Simulation summary

Pb2 Se4 Si1 [P21/c], +2% uniaxial strain along [001]
functional: HSE06@PBE
computed band gap Eg: 2.29 eV

C2 Ta1 Zr1 [Pmm2], -2.25% biaxial strain in the (001) plane, other dimensions held
functional: GGA-PBEsol
remark: doubtful
E(ε) − E(0): 28.06 meV per atom

Li6SiMoO8 [Pm]
functional: PBE0@PBE
computed min. direct gap: 5.420 eV

rock-salt AgF
functional: SCAN
average volume per atom: 14.7 Å³ per atom
measured: volume 14.89 Å³/atom (diffraction)